Simulation summary

Within DFT-r2SCAN, the (100) MoNi2Si2 surface (space group P4/mbm) (6.7 Å slab) is found to have a DOS near EF (about ±0.2 eV) of 0.580 states/eV per atom.

Within r²SCAN+rVV10, a Cl dopant on a Se site (Cl_Se) (next to 1 Cr, 3 Na and 2 Sc) in Na2ScCrSe4 (space group P2/m) (sublattice concentration 1/16) is found to have a total spin magnetic moment of the cell of 13 μB and a maximum atom-resolved spin moment of 3.619 μB.

Within PET-OMat-S (machine-learned potential), the (10-10) surface of Ca2RhAl3 (space group P63/mmc) (4.8 Å film) is found to have a specific surface energy of 0.80 J/m2.

Within PET-OMAD-S (machine-learned potential), a neutral Ge-on-Zn antisite (site 1 of 2) in Zn3GeSb4 (space group I-42m) (32-atom cell, from the pure elements) is found to have a ΔEf of -0.46 eV.

A neutral Hf vacancy in Hf6N2O (space group P-31m) (27-atom cell, from the pure elements) was studied in DFT-r2SCAN, where its ΔEf equals 3.53 eV.

the (11-20) In2AlNAs2 surface (space group P3m1) (7.9 Å slab) was studied in DFT-r2SCAN, where its electron affinity equals 4.44 eV.

A Si dopant on a Ge site (Si_Ge) (next to 4 Ni, 1 Pd and 4 Pt) in PdPtNi2Ge2 (space group P4mm) (sublattice concentration 1/8) was studied in DFT-HSE06, where its substitution energy E_sub equals -0.72 eV.

Within PET-OMat-S (machine-learned potential), Hf6Ta4Ga5Ge (space group C2/m) (closely spaced impurity pair) is found to have a pair interaction energy (negative = attractive) of -0.007 eV.

Within OFR2, neutral O in an interstitial position (O_i) in SrAu4Sb (space group F-43m) (24-atom host supercell) is found to have a DOS near EF (about ±0.4 eV) of 0.303 states/eV per atom.

Within MACE-MPA-0 (machine-learned potential), VCo3 (space group P6_3/mmc) is found to have an atomic volume of 11.0 A^3/atom. When VCo3 (P6/mmm) is measured, the volume is 11.21 Å³/atom (diffraction).

Within DFT-r2SCAN, Sb substituting for Al in Mn2CoAl (space group F-43m) (6.25% Sb) is found to have a lattice constant a of 5.929 Å, a ⟨d⟩ from the doped site to its 8 NNs of 2.644 Å and a ΔV_atom/V_atom of 1.154 %.

Within rVV10, Sn substituting for Bi in BiTeSe4 (space group P-1) (1 in 6) is found to have a DOS near EF (about ±0.4 eV) of 0.523 states/eV per atom.